Calculated properties

crystal & symmetry & case & method & bulk elastic modulus [GPa] & experiment \\
\hline
cubic Sc$_{3}$InC & Pm$\bar{3}$m, #221 & fixed Ti$_{3}$InC cell & PBEsol & 225 & - \\
hexagonal TaTiCo$_{6}$ & P$\bar{6}$m2, #187 & - & PBEsol & 257 & - \\
trigonal GeSSe & P3m1, #156 & - & PET-OMat-S+D3(BJ) (machine-learned potential) & 36 & - \\
trigonal InAlN$_{2}$ & P3m1, #156 & - & PET-OMAD-S (machine-learned potential) & 159 & - \\
monoclinic germanium oxide & Cc, #9 & - & PBEsol & 25 & GeO2 (amorphous): bulk modulus 23.9 GPa \\
rhombohedral zinc silicon nitride & R$\bar{3}$m, #166 & ε_[1$\bar{1}$00] = +3%, uniaxial & PBEsol & 232 & - \\
tetragonal In$_{2}$AlP$_{3}$ & I$\bar{4}$m2, #119 & - & PET-OMAD-S (machine-learned potential) & 71 & - \\
cubic LaYSn$_{6}$ & Fm$\bar{3}$m, #225 & - & PET-OMAD-S (machine-learned potential) & 58 & - \\
cubic tripotassium antimonide & - & - & PBEsol & 15 & - \\
trigonal B$_{2}$NP & P3m1, #156 & ε_[1$\bar{1}$00] = +1.6%, uniaxial & PBEsol & 214 & - \\
cubic Sn$_{3}$PbTe$_{4}$ & Pm$\bar{3}$m, #221 & - & PBEsol & 48 & - \\
tetragonal AgSn$_{3}$ & I4/mmm, #139 & - & PBEsol & 63 & - \\
RuWMo2 & Fm-3m & - & PET-MAD-S 1.6 (machine-learned potential) & 208 & - \\
rock-salt hafnium mononitride & Fm$\bar{3}$m, #225 & under an applied pressure of 6 GPa & PBEsol & 319 & HfN (rock salt, Fm-3m) at ambient pressure: bulk modulus 306 GPa (from single-crystal elastic constants) \\
O3-NaRhO2 & R-3m & - & PET-OMAD-S (machine-learned potential) & 124 & - \\
L21 HfPd$_{2}$Al & - & under an applied pressure of 16 GPa & PET-OMAD-S (machine-learned potential) & 230 & - \\
rhombohedral ScInN$_{2}$ & R$\bar{3}$m, #166 & -2.4% (10$\bar{1}$0) biaxial strain & PBEsol & 225 & - \\
trigonal WAlN$_{2}$ & P3m1, #156 & - & PET-OMat-S (machine-learned potential) & 235 & - \\
tetragonal PtAlCu$_{2}$ & I$\bar{4}$m2, #119 & - & EAM (force field) & 128 & - \\
NiCuAl2 & P4/mmm & - & r2SCAN & 156 & - \\
hexagonal Nb$_{3}$MoN$_{4}$ & P$\bar{6}$m2, #187 & - & PBEsol & 348 & - \\
AlB2-type NbB2 & P6/mmm & - & PET-OMat-S (machine-learned potential) & 263 & - \\
B2 RhAl & Pm-3m & at 6 GPa & PET-OMAD-S (machine-learned potential) & 218 & - \\
hexagonal Li3P & P63/mmc & - & PET-OMAD-S (machine-learned potential) & 40 & bulk modulus 30 GPa (hexagonal Na3As-type, powder, 300 K, XRD pressure-volume data) \\
cubic NbRuSi & F$\bar{4}$3m, #216 & - & MACE-MPA-0 (machine-learned potential) & 242 & - \\
Cu3Au-type Sc$_{3}$In & - & - & PBEsol & 66 & - \\
cubic calcium difluoride & Fm$\bar{3}$m, #225 & under an applied pressure of 8 GPa & PBE & 113 & CaF2 (Fm-3m) at ambient pressure: bulk modulus 86.3 GPa (isothermal) \\
hexagonal TaWMoP$_{3}$ & P$\bar{6}$, #174 & - & PET-OMAD-S (machine-learned potential) & 218 & - \\
CoAuAl2 & Fm-3m & - & r2SCAN & 168 & - \\
trigonal TaNbCN & P3m1, #156 & - & PBEsol & 230 & - \\
cubic VNb & Pm$\bar{3}$m, #221 & - & PBE & 172 & VNb (alloy, Im-3m): bulk modulus 153.8 GPa (from elastic constants measured by in-situ neutron diffraction) \\
cubic In$_{4}$P$_{3}$Sb & P$\bar{4}$3m, #215 & - & GFN1-xTB (tight binding) & 62 & - \\